crystal, symmetry, system, experiment, functional, remark, highest-frequency Γ mode without LO–TO splitting [1/cm]
VTi2S3Se3, P3m1, -, -, rVV10, without LO-TO splitting, 368
AgZn2GaS4, I-42m, -, -, PET-OMat-S (machine-learned potential), without LO-TO splitting, 339
wurtzite BeTe, -, under 1 GPa, "BeTe (F-43m): highest zone-centre phonon = 461 cm⁻¹ (film, Raman scattering)", HSE06, without LO-TO splitting, 524
HfNbSi2O7, C2, -, -, CHGNet 0.3.0 (machine-learned potential), doubtful: it relaxed to a cell whose proportions differ from the given one's by over 8%; without LO-TO splitting, 1058
delafossite AgAlO2, R-3m, +0.8% biaxial strain in the (0001) plane, "unstrained AgAlO2 (3-layer polytype, R-3m): highest zone-centre phonon = 711 cm⁻¹ (powder, Raman)", r2SCAN, without LO-TO splitting, 707
Cu2PSe4, I-42m, -, -, PBEsol, without LO-TO splitting, 379
Ta2Ti2MoP5, P-6m2, -, -, PET-OMat-S (machine-learned potential), without LO-TO splitting, 418
NbZrS3Te, P3m1, -, -, rVV10, without LO-TO splitting, 338
Ba2AgP, R-3m, -, -, r2SCAN, without LO-TO splitting, 198
CuAlSnSe4, I-4, under biaxial strain of -1% in the (001) plane, -, PET-OMAD-S (machine-learned potential), without LO-TO splitting, 350
SrBi2O6, P-31m, under biaxial strain of +4.5% in the (10-10) plane, -, PBEsol, without LO-TO splitting, 540
ZnZrNi2, P4/mmm, -, -, SevenNet-l3i5 (machine-learned potential), without LO-TO splitting, 206